Calculated properties

compound	symmetry	system	method	remark	highest Γ-point phonon frequency [cm^-1]	experiment
HoPO₄ (holmium phosphate)	I4₁/amd, no. 141	-	vdW-DF3-opt2	without LO-TO splitting	1032	highest zone-centre phonon 1057 cm⁻¹ (Raman)
trippkeite (copper(II) metaarsenite)	-	-	vdW-DF3-opt2	without LO-TO splitting	733	highest zone-centre phonon 810 cm⁻¹ (micro-Raman)
diamond-cubic Ge	Fd-3m	-	PBE+D3	without LO-TO splitting	285	highest zone-centre phonon 300.5 cm⁻¹ (diamond cubic, 300 K, micro-Raman spectroscopy)
YBCO (Ba2YCu3O7)	-	-	MS2	without LO-TO splitting	586	-
2H-tin disulfide	P3̄m1, no. 164	-	PBEsol	without LO-TO splitting	339	highest zone-centre phonon 339 cm⁻¹ (single crystal, room-temperature far-infrared reflectivity)
α-cesium chloride	Pm3̄m, no. 221	-	vdW-DF-cx	without LO-TO splitting	100	CsCl (Pm-3m): highest zone-centre phonon 101 cm⁻¹ (film, far-infrared transmission)
spinel mercury chromium sulfide	-	-	r2SCAN0	without LO-TO splitting	400	-
LiNiPO4	Pnma	-	vdW-DF3-opt2	without LO-TO splitting	1076	-
spinel zinc gallate	-	-	MS2	without LO-TO splitting	697	highest zone-centre phonon 714 cm⁻¹ (Raman)
B1 silver bromide	-	-	optB88-vdW	without LO-TO splitting	83	highest zone-centre phonon 85 cm⁻¹ (25 K, far-infrared reflection)
double perovskite cesium sodium iron chloride	Fm3̄m, no. 225	-	r2SCAN+D4	without LO-TO splitting	291	highest zone-centre phonon 299.7 cm⁻¹ (single crystal, 110 K, polarised Raman scattering)
corundum-type Mg₄Ta₂O₉	-	-	revPBE+D3	without LO-TO splitting	803	highest zone-centre phonon 823 cm⁻¹ (powder, 84 K, Raman scattering)
tetragonal BiOBr	P4/nmm	-	LDA	without LO-TO splitting	461	-
cubic BaF2	Fm-3m	-	revPBE+D3	without LO-TO splitting	231	highest zone-centre phonon 240.9 cm⁻¹ (fluorite, single crystal, 300 K, Raman spectroscopy)
rock-salt thulium monotelluride	-	explicit 4f valence electrons	r2SCAN+U	without LO-TO splitting	107	zone-centre TO phonon 115 cm⁻¹ (IR reflectivity)
rock-salt CaSe	Fm-3m	-	r2SCAN+D4	without LO-TO splitting	183	highest zone-centre phonon 168 cm⁻¹ (single crystal, infrared reflection)